DFT results

crystal & symmetry & system & functional & remark & result & expt. \\
\hline
KCoBr3 & P63/mmc & spins ferromagnetic & DFT-HSE06 & - & calculated energy gap 2.49 eV & - \\
Hf2NbSn & Cmcm & - & DFT-r2SCAN & - & crystal density 11.50 g cm⁻³; average distance from each atom to its closest neighbor 2.921 Å; cell parameter a 6.525 Å; length of lattice vector b 10.13 Å; unit-cell edge length c 4.964 Å; ⟨d⟩ from the Sn site to its 12 NNs 3.097 Å & - \\
rhombohedral LiS$_{2}$Tb & No. 166 & - & DFT-HSE06 & - & largest single-site spin moment (m$_{max}$) 5.898 μB & - \\
tetragonal La$_{4}$OPb$_{2}$ & No. 139 & - & MACE-MPA-0 (machine-learned potential) & - & volume 30.3 A^3/atom & - \\
TiTa4Fe5 & P4/mmm & -1.2% biaxial strain in the (001) plane & DFT-PBEsol & doubtful & net magnetic moment μ 0.35 μB/atom & - \\
rhombohedral C$_{3}$H$_{12}$GaN & No. 160 & at 2 gigapascals & HSE06+D3 & doubtful & directionally averaged hole effective mass (harmonic mean) 1.603 m_0 & - \\
trigonal C$_{8}$Si$_{5}$Ti$_{3}$ & No. 156 & in the Zr$_{3}$Si$_{5}$C$_{8}$ lattice & SCAN & - & CBM effective mass 1.30 m_0 & - \\
trigonal Se$_{7}$Sn$_{3}$Te$_{3}$Ti$_{2}$ & No. 156 & - & rev-vdW-DF2 & - & density of electronic states g(E) within roughly 0.4 eV on either side of the Fermi level 0.456 states/eV per atom & - \\
rhombohedral Ir$_{4}$MgTi$_{3}$ & No. 166 & - & DFT-HSE06 & - & wavenumber of the lowest-lying optical phonon at the Brillouin zone centre (negative if imaginary) -54.11 cm⁻¹ & - \\
Nb3Si2 & P4/mbm & - & DFT (LDA) & - & density of electronic states g(E) within roughly 0.2 eV on either side of the Fermi level 0.702 states/eV per atom & - \\
tetragonal Ag$_{3}$CuS$_{2}$ & No. 88 & (001) biaxial strain, ε = +0.8% & mTASK & doubtful: the result may have an error that comes from the set-up or the analysis & CBM effective mass 0.52 m_0 & - \\
WZ AsGa & - & (11-20) biaxial strain, ε = +3% & MN15 & - & calculated minimum direct band gap 2.011 eV & unstrained AsGa (zincblende, F-43m): band gap = 1.42 eV (300 K, spectroscopic ellipsometry) \\
monoclinic CaLa$_{2}$P$_{4}$Ti & No. 10 & - & DFT-r2SCAN & - & density of electronic states g(E) within roughly 0.2 eV on either side of the Fermi level 0.158 states/eV per atom & - \\
orthorhombic Au$_{2}$Ba$_{4}$BiP & No. 47 & +3.38% shear, axes [001] and [010] & MACE-MPA-0 (machine-learned potential) & - & ΔE vs. the undeformed cell 1.296 meV per atom; shear stress 0.365 GPa & - \\
trigonal Hg$_{3}$Pb$_{3}$S$_{2}$Te$_{4}$ & No. 156 & - & DFT-r2SCAN & - & volume 37.1 A^3/atom & - \\
rhombohedral As$_{2}$LiO$_{6}$Os & No. 146 & - & AM05 & - & calculated energy gap 0.19 eV & - \\
trigonal Bi$_{2}$O$_{6}$U & No. 164 & biaxially strained by +1.5% in the (0001) plane, cell otherwise fixed & PET-MAD-S 1.6+D3(BJ) (machine-learned potential) & - & ΔE vs. the undeformed cell 6.591 meV per atom; half-trace of the in-plane stress tensor (compression negative) 4.946 GPa & - \\
orthorhombic CeCuIn$_{2}$ & No. 63 & in the CePdIn$_{2}$ lattice & DFT-PBEsol & - & average distance from each atom to its closest neighbor 2.815 Å; ⟨d⟩ from the Cu site to its 9 NNs 2.919 Å & - \\
HgZnSSe & R3m & -1.5% biaxial strain in the (0001) plane & DFT-PBEsol & - & cell parameter a 3.972 Å; unit-cell edge length c 20.52 Å; crystal density 6.698 g cm⁻³; average distance from each atom to its closest neighbor 2.426 Å; distance from mercury to the closest atom in its first coordination shell 2.494 Å; maximum first-shell bond length around mercury 2.610 Å & - \\
HfZrNbN3 & P3m1 & - & PET-OMat-S (machine-learned potential) & - & formation energy from the elements -1.54 eV atom⁻¹ & - \\
trigonal FeO$_{6}$RuSr & No. 163 & - & DFT-PBEsol & doubtful & formation energy from the elements -1.61 eV atom⁻¹ & - \\
tetragonal Hg$_{2}$Mg$_{3}$S$_{5}$ & No. 119 & - & DFT-HSE06 & - & calculated energy gap 1.97 eV & - \\
trigonal PtSn$_{2}$Te$_{6}$ & No. 164 & - & DFT (LDA) & - & calculated energy gap 0.00 eV & - \\
triclinic C$_{5}$H$_{7}$N$_{11}$O$_{6}$ & No. 2 & at 1 gigapascals & r²SCAN+D3(BJ) & doubtful & directionally averaged hole effective mass (harmonic mean) 8.065 m_0 & - \\